Computed values

Al1 In2 P2 Sb1 (Cm, no. 8) was studied in PBE0, where its theoretical direct gap E<sub>g</sub>,dir equals 1.749 eV.

As1 Cu1 S2 (Pnma, no. 62) was studied in HISS, where its theoretical direct gap E<sub>g</sub>,dir equals 1.503 eV.

In2 P4 Sn1 Zn1 (I-42m, no. 121) was studied in HISS+SOC, where its theoretical direct gap E<sub>g</sub>,dir equals 1.811 eV.

Within r2SCAN+D3(BJ), Bi2 Se4 Sr3 Te2 (R-3m, no. 166) is found to have a theoretical direct gap E<sub>g</sub>,dir of 1.056 eV.

Within GW (G0W0@r2SCAN), Na2PtSe2 (Cmc21) (-1.2% uniaxial strain along [010]) is found to have a theoretical direct gap E<sub>g</sub>,dir of 2.573 eV.

Within HSE06, Ba1 Ga1 O1 P1 (P3m1, no. 156) is found to have a theoretical direct gap E<sub>g</sub>,dir of 2.487 eV.

Within B3LYP, RbCl2F (P4/mmm) (+1% uniaxial strain along [100], other dimensions held) is found to have a theoretical direct gap E<sub>g</sub>,dir of 4.237 eV, a strain energy of 0.244 meV/atom and a uniaxial tensile stress (negative in compression) of 0.267 GPa.

Si3 Sn1 (P-4m2, no. 115) was studied in revM11, where its theoretical direct gap E<sub>g</sub>,dir equals 4.933 eV.

Within MS0, Ga1 O3 Y1 (R-3c, no. 167) (keeping the LaGaO<sub>3</sub> lattice) is found to have a theoretical direct gap E<sub>g</sub>,dir of 3.761 eV.

Na2PbCl6 (P-3m1) was studied in HISS+SOC, where its theoretical direct gap E<sub>g</sub>,dir equals 3.490 eV.

delafossite CuAlO2 (R-3m) (-1% uniaxial strain along [0001]) was studied in LDA, where its theoretical direct gap E<sub>g</sub>,dir equals 2.557 eV.

TeO3 (R-3c) (+3% uniaxial strain along [0001], other dimensions held) was studied in RS-DDH, where its theoretical direct gap E<sub>g</sub>,dir equals 2.806 eV.

Within HSE06, MgV<sub>2</sub>O<sub>6</sub> (magnesium metavanadate) (C2/m, no. 12) (pressure: 8 GPa) is found to have a theoretical direct gap E<sub>g</sub>,dir of 3.936 eV.

Within LDA, N1 O1 S2 (P-1, no. 2) (pressure: 8 GPa) is found to have a theoretical direct gap E<sub>g</sub>,dir of 1.835 eV.

Within B1WC, Cs3 H1 O4 Se1 (P-43m, no. 215) (keeping the Cs<sub>3</sub>SO<sub>4</sub>H lattice) is found to have a theoretical direct gap E<sub>g</sub>,dir of 3.544 eV.

Within HSE06, Ag1 O3 Se1 (P2<sub>1</sub>/m, no. 11) is found to have a theoretical direct gap E<sub>g</sub>,dir of 2.521 eV.

Within B3LYP, In5P3As2 (Cm) (at 2 GPa) is found to have a theoretical direct gap E<sub>g</sub>,dir of 1.343 eV. Experimentally, In5P3As2 (alloy, F-43m) has a band gap of 0.93 eV (film, 4 K, photoluminescence).

Within WC, NaBC (P63/mmc) is found to have a theoretical direct gap E<sub>g</sub>,dir of 0.864 eV.

Al4 As3 P1 (P3m1, no. 156) was studied in BEEF-vdW, where its theoretical direct gap E<sub>g</sub>,dir equals 1.849 eV.

Within LDA, Ag2 O6 P1 V1 (C2/m, no. 12) (-1% (010) biaxial strain) is found to have a theoretical direct gap E<sub>g</sub>,dir of 1.806 eV.

Al2 P1 Sb1 (Pmc2<sub>1</sub>, no. 26) (uniaxially strained by -1.2% along [001]) was studied in HSE06, where its theoretical direct gap E<sub>g</sub>,dir equals 1.455 eV.

zinc-blende beryllium monoxide (pressure: 4 GPa) was studied in HSE06, where its theoretical direct gap E<sub>g</sub>,dir equals 9.748 eV. Experimentally, BeO (P63mc) at ambient pressure has a band gap of 10.5 eV.

Mg5 S1 Se4 (I4/mmm, no. 139) (+1.5% biaxial strain in (001), no Poisson relaxation) was studied in GW (G0W0@r2SCAN), where its theoretical direct gap E<sub>g</sub>,dir equals 3.401 eV.

Within DD-r2SCANH, Cd2 Mg2 S1 Se3 (P3m1, no. 156) (+2% (11-20) biaxial strain) is found to have a theoretical direct gap E<sub>g</sub>,dir of 2.723 eV.

Mg1 Pb2 S5 Sn2 (R-3m, no. 166) (keeping the Pb<sub>2</sub>CdSn<sub>2</sub>S<sub>5</sub> lattice) was studied in optB86b-vdW (remark: doubtful: the gap is so narrow that the bands may be crossed or inverted), where its theoretical direct gap E<sub>g</sub>,dir equals 0.269 eV.

Cd2 Mg1 O4 Zn1 (P3m1, no. 156) was studied in r2SCAN+rVV10, where its theoretical direct gap E<sub>g</sub>,dir equals 0.473 eV.

Within N12-SX, Ge2 Hf2 Ni1 Pt1 (P-4m2, no. 115) is found to have a theoretical direct gap E<sub>g</sub>,dir of 0.982 eV.

O4 P1 Rb2 Tl1 (Imm2, no. 44) was studied in PBEsol0, where its theoretical direct gap E<sub>g</sub>,dir equals 5.869 eV.

TiSiO<sub>4</sub> (titanium orthosilicate) (Cmmm, no. 65) (keeping the SnSiO<sub>4</sub> lattice) was studied in GGA-PBEsol, where its theoretical direct gap E<sub>g</sub>,dir equals 0.950 eV.

Br3 Pb1 (C2/m, no. 12) (strained +1.12% in shear between [100] and [010]) was studied in HLE16, where its theoretical direct gap E<sub>g</sub>,dir equals 2.126 eV.

Within HSE06, S3 Se2 Sn4 Sr1 (Immm, no. 71) is found to have a theoretical direct gap E<sub>g</sub>,dir of 0.550 eV.

Within vdW-DF-C09, Ca1 H6 Mg2 (P4/mmm, no. 123) is found to have a theoretical direct gap E<sub>g</sub>,dir of 2.583 eV.